First-principles data

We ran revTPSS on the Ni-Ga-Zn compound NiGaZn2 (P4/mmm) and found that its density of states N(E) averaged over approximately EF ± 0.2 eV is 0.334 states/eV per atom and its average vF is 8.017 10⁵ m/s.
We ran r²SCAN on the sodium tantalum niobium oxide Na2TaNbO6 (R3) (biaxially strained by -1% in the (0001) plane) and found that its volume per atom is 12 Å³/atom.
When the niobium molybdenum nitride NbMo3N4 (C2/m) is calculated with PET-MAD-S 1.6 (machine-learned potential), the bulk modulus K is 286 GPa.
When the cesium telluride Cs2Te (Pnma) is calculated with GGA-PBEsol, the unit-cell parameter a is 9.277 Å, the unit cell dimension b is 5.723 Å, the c-axis length is 11.40 Å, the theoretical density is 4.318 g cm⁻³ and the mean NN distance is 3.740 Å. Experiment gives it a = 9.512, b = 5.838, c = 11.748 Å (on the paper's own axes) and a density of 4.3 g/cm³ (pycnometric).
When the barium lead titanium oxide BaPbTi2O6 (Amm2) is calculated with MACE-MPA-0 (machine-learned potential), the E_form is -2.8 eV/atom.
When the platinum cobalt nickel silicide PtCoNi2Si4 (Pm) (uniaxial strain ∥ [010]: -1.6%) is calculated with GFN1-xTB (tight binding) (remark: doubtful: it relaxed to a cell whose proportions differ from the given one's by over 8%), the strain energy is 0.804 meV per atom and the stress along the uniaxial loading direction (positive for tension) is -1.280 GPa.
When ScAlN2 (C2/m) (+3% shear strain between [010] and [100]) is calculated with LDA, the average electron effective mass is 0.33 m_0.
When the tantalum hafnium niobium germanide TaHf2NbGe4 (Pmmm) (biaxially strained by +2.4% in the (001) plane) is calculated with PBE+D3(BJ), the volume per atom is 18 Å³/atom.